VMo2TaS8 (P-6m2); BEEF-vdW; DOS within ~0.4 eV of EF: 0.292 states/eV per atom; electron spin polarization in an energy window around EF: -19.35 %; highest spin magnetic moment among all atomic sites: 0.907 Bohr magnetons
V2Pt3Se5Te5 (P1), neutral v_Pt (site 1 of 3), 30-atom cell; rVV10; DOS within ~0.4 eV of EF: 0.467 states/eV per atom; electron spin polarization in an energy window around EF: 29.61 %; total spin moment per cell: 2.798 Bohr magnetons; highest spin magnetic moment among all atomic sites: 1.130 Bohr magnetons
MnSb2 (Pa-3); MS-PBEl; DOS within ~0.4 eV of EF: 0.304 states/eV per atom; electron spin polarization in an energy window around EF: 2.26 %; highest spin magnetic moment among all atomic sites: 3.231 Bohr magnetons; vs measured: MnSb2 (Pnnm): ordered moment 2.7 μB (for Mn, 4 K, powder neutron diffraction)
PtRh3Ni2Al6 (I4mm); DFT-PBEsol; DOS within ~0.4 eV of EF: 0.390 states/eV per atom; Hill shear modulus: 84.89 GPa; Young's modulus (Voigt–Reuss–Hill average): 222.6 GPa; highest Γ-point phonon frequency of the simulation cell: 375.0 1/cm; energy of mixing ΔE_mix (reference states: Rh2NiAl3 and Pt2NiAl3, both in space group P4/mmm): -2.429 meV/atom; ν_VRH: 0.311
NiAs-type TiS, Se_S, 6.25% Se; HSE12; DOS within ~0.4 eV of EF: 0.317 states/eV per atom
Co6Ni3Cu (Amm2), neutral V_Co (next to 7 Co, 1 Cu and 4 Ni), 30-atom cell; HISS (remark: doubtful: the cells may be in different spin or electronic states, so their differences needn't come from the stated change); DOS within ~0.4 eV of EF: 0.231 states/eV per atom; electron spin polarization in an energy window around EF: -12.57 %; total spin moment per cell: 40.54 Bohr magnetons; highest spin magnetic moment among all atomic sites: 2.272 Bohr magnetons
Nb2CrRu3 (R-3m); DFT-r2SCAN; DOS within ~0.4 eV of EF: 0.995 states/eV per atom
Zr3Mo3N4 (R32), W substituting for Zr, 1 in 12; DFT-PBEsol; DOS within ~0.4 eV of EF: 0.540 states/eV per atom
Sr2Rh3AgSb4 (P-4m2), Ru substituting for Rh (4-fold site), 16.7% Ru; LDA+SOC; DOS within ~0.4 eV of EF: 0.626 states/eV per atom; highest spin magnetic moment among all atomic sites: 0.005 Bohr magnetons
NbV4In (F-43m), neutral v_In, 24-atom cell; r2SCAN+rVV10 (remark: doubtful: the average over energy may be far from the value at the Fermi level itself, and can even change the other way); DOS within ~0.4 eV of EF: 1.183 states/eV per atom
Cu5ZnO8 (F-43m); DFT-r2SCAN; DOS within ~0.4 eV of EF: 0.348 states/eV per atom; electron spin polarization in an energy window around EF: 56.56 %; highest spin magnetic moment among all atomic sites: 0.949 Bohr magnetons
Hf2NbC3 (P-3m1), neutral V_Hf, 24-atom cell; DFT-PBEsol; DOS within ~0.4 eV of EF: 0.310 states/eV per atom
Zr3Ti4As4 (Immm); DFT-r2SCAN; DOS within ~0.4 eV of EF: 0.606 states/eV per atom
CaScMg4Cu4 (P-1); AM05; DOS within ~0.4 eV of EF: 0.558 states/eV per atom
LaCuZnGa2 (I-4m2); HSEsol; DOS within ~0.4 eV of EF: 0.332 states/eV per atom
Y6As3TeS2 (C2/m), neutral S vacancy, 36-atom cell; DFT-HSE06; DOS within ~0.4 eV of EF: 0.301 states/eV per atom
TiTa2NbMo4 (R-3m); DFT-r2SCAN; DOS within ~0.4 eV of EF: 0.956 states/eV per atom
ZrRhNiIn (F-43m), Ag substituting for In, 1 in 8; DFT-r2SCAN; DOS within ~0.4 eV of EF: 0.731 states/eV per atom
Fe13Ga9 (C2/m); r2SCAN+rVV10; DOS within ~0.4 eV of EF: 0.476 states/eV per atom; electron spin polarization in an energy window around EF: -36.08 %; highest spin magnetic moment among all atomic sites: 2.794 Bohr magnetons
ZrS (P4/nmm); LDA (VWN); DOS within ~0.4 eV of EF: 0.613 states/eV per atom
LaRhIn2 (Cmcm), Ru substituting for Rh, 1 in 8; DFT-HSE06; DOS within ~0.4 eV of EF: 0.352 states/eV per atom
SrAu3Sn3 (Pmmn); DFT-r2SCAN; DOS within ~0.4 eV of EF: 0.324 states/eV per atom
fcc Fe (Fm-3m); optB88-vdW; DOS within ~0.4 eV of EF: 1.420 states/eV per atom; electron spin polarization in an energy window around EF: -43.96 %; highest spin magnetic moment among all atomic sites: 2.580 Bohr magnetons; vs measured: ordered moment 0.7 μB (γ, for Fe, neutron diffraction)
La2Au3Ga5 (P-4m2); WC; DOS within ~0.4 eV of EF: 0.462 states/eV per atom
Nb3V8Al (P3m1); DFT-HSE06; DOS within ~0.4 eV of EF: 0.801 states/eV per atom
Ti3Al7 (P-1), neutral Al vacancy (site 1 of 4), 30-atom cell; DFT-HSE06; DOS within ~0.4 eV of EF: 0.343 states/eV per atom
gupeiite (Fe3Si), Mn_Fe (next to 4 Fe and 4 Si), 8.33% Mn; DFT-r2SCAN; DOS within ~0.4 eV of EF: 0.751 states/eV per atom; electron spin polarization in an energy window around EF: -43.39 %; total spin moment per cell: 27.28 Bohr magnetons; highest spin magnetic moment among all atomic sites: 2.923 Bohr magnetons
Nb2Pt3S8Se2 (P-3m1), Bi_Se, 1 in 6; HSE06+D3(BJ); DOS within ~0.4 eV of EF: 0.282 states/eV per atom
LiYbS2 (R-3m), Te substituting for S, 1 in 14; r2SCAN+rVV10; DOS within ~0.4 eV of EF: 2.793 states/eV per atom
TiAl3 (I4/mmm), Au_Al (site 5 of 5), 4.17% Au; DFT-PBEsol; DOS within ~0.4 eV of EF: 0.436 states/eV per atom
Nb2V2C3 (R3m), N_C (site 1 of 3), 1 in 12; HISS; DOS within ~0.4 eV of EF: 0.310 states/eV per atom
TaMoCo5Al (Amm2), neutral H_i, 32-atom cell; DFT-HSE06 (remark: doubtful: the cells may be in different spin or electronic states, so their differences needn't come from the stated change); DOS within ~0.4 eV of EF: 0.340 states/eV per atom